First-principles data

| Formula | Space group | System | Functional | Remark | Mean atomic volume [Å³/atom] | expt. |
|---|---|---|---|---|---|---|
| triclinic Al3In3P3Sb2As | #1 | - | PET-MAD-S 1.6 (machine-learned potential) | - | 26.0 | - |
| tetragonal Ti2ZrBa3O9 | #99 | -1% isotropic strain within the (001) plane | SevenNet-l3i5 (machine-learned potential) | - | 13.9 | - |
| monoclinic Ni3CoSi4 | #6 | - | GFN1-xTB (tight binding) | doubtful: it relaxed to a cell whose proportions differ from the given one's by over 8% | 13.3 | - |
| tetragonal MnMg7As4 | #111 | - | GGA-PBE | - | 23.2 | - |
| hexagonal Ba2LiNaSb2 | #189 | - | GGA-PBE | - | 34.4 | - |
| zinc-blende GaN | #216 | +2% isotropic strain within the (110) plane | DFT-LDA | - | 11.8 | unstrained GaN (P63mc): volume = 11.52 Å³/atom (diffraction) |
| orthorhombic Mo3TaS8 | #44 | - | DFT-LDA | - | 17.1 | - |
| orthorhombic Al5InSb6 | #21 | - | PET-OMat-S (machine-learned potential) | - | 31.2 | - |
| In4GaAlAs6 | P3m1 | - | PET-OMAD-S (machine-learned potential) | - | 26.4 | - |
| trigonal Ta2MnBa3O9 | #164 | - | PBE+U | - | 14.4 | - |
| cubic Al2NiRu | #225 | - | GGA-PBEsol | - | 12.5 | - |
| tetragonal Pd2LaP2 | #139 | +2.4% isotropic strain within the (001) plane | r2SCAN meta-GGA | - | 18.0 | - |
| monoclinic Ni5S8 | #12 | - | PET-OMat-S (machine-learned potential) | - | 15.3 | - |
| tetragonal FeLi2Te2 | #115 | AFM stacking of FM (110) layers | GGA-PBE | - | 25.4 | - |
| orthorhombic ZnEuGe | #71 | - | MACE-MPA-0 (machine-learned potential) | - | 23.4 | - |
| Cd3B2Sn3C2 | P-6m2 | +1.6% biaxial strain in the (0001) plane | GGA-PBE | - | 18.7 | - |